Computed values

KLiS in P4/nmm | r2SCAN+rVV10 | formation energy from the elements -1.44 eV atom⁻¹
Ti8CoNi9Sn8 in P-42m | r2SCAN | formation energy from the elements -0.51 eV atom⁻¹
KTl3CO3Cl2 in No. 6 | r2SCAN+rVV10 | formation energy from the elements -1.42 eV atom⁻¹
WCl4 in C2/m | r2SCAN+rVV10 | formation energy from the elements -1.11 eV atom⁻¹ [observed: formation enthalpy -443 kJ/mol (298 K)]
PdLa2H3O2 in No. 12 | r2SCAN | formation energy from the elements -1.86 eV atom⁻¹
Ta2SrBa3O9 in No. 150 | r2SCAN | formation energy from the elements -3.28 eV atom⁻¹
Bi2GeTe4 in R-3m | r2SCAN | formation energy from the elements -0.19 eV atom⁻¹ [observed: formation enthalpy -149.8 kJ/mol (powder, 298 K, EMF of concentration cells)]
Mn3FePt5Ga in P4/nmm | r2SCAN | formation energy from the elements -0.66 eV atom⁻¹